Simulation summary

Task: estimate the r2SCAN result for L12 ZrRh3.
Answer: volume 15.2 Å³ per atom
As measured, it has a volume of 14.68 Å³/atom (diffraction).

Task: estimate the r2SCAN+rVV10 result for double perovskite Cs2NaScCl6.
Answer: volume 28.2 Å³ per atom

Task: estimate the r2SCAN+rVV10 result for ZnCrF8 (zinc chromium fluoride) (R-3).
Answer: volume 11.7 Å³ per atom

Task: estimate the HSE06 result for HgTaO3 (mercury tantalum oxide) (P-31m).
Answer: volume 18.4 Å³ per atom